Calculated properties

Calculations on AlAgBaF6 (space group P312) with TPSS yield a computed smallest direct gap of 3.339 eV.

With r²SCAN-L, we obtain for ScTiRh2 (space group P4/mmm) a DOS within ~0.2 eV of E_F of 0.723 states/eV per atom and a ⟨v_F⟩ of 3.375 10⁵ m/s.

Calculations on Cr4WNb5 (space group P4/mmm) with GGA-PBEsol yield a lowest optical-branch frequency at the BZ center (negative for an imaginary mode) of 41.12 cm-1.

Calculations on HfMo7 (space group P4/mmm) with MACE-MPA-0 (machine-learned potential) yield an E_f of 0.0 eV atom⁻¹.

With HSE, we obtain for CoCd6 (space group R-3) a DOS within ~0.2 eV of E_F of 0.327 states/eV per atom and a largest local magnetic moment (spin contribution) of 2.090 μ_B.

With GGA-PBEsol, we obtain for PtPdRb2O4 (space group Amm2) (+2.4% (100) biaxial strain) a DOS within ~0.2 eV of E_F of 0.799 states/eV per atom, a total energy per atom referenced to zero strain of 3.446 meV/atom and a mean in-plane normal stress in the tension-positive convention of 1.240 GPa.

With HSE, we obtain for CuBiSrS2Se (space group Cmcm) (in the SrYCuS2Se lattice) a computed smallest direct gap of 2.448 eV.

With B1WC, we obtain for chalcopyrite MgSiP2 (space group I-42d) (-4.5% uniaxial strain along [110]) a computed bandgap of 2.2 eV. Experimentally, unstrained MgSiP2 (chalcopyrite, I-42d) has a band gap of 2.34 eV (UV-vis-NIR transmittance).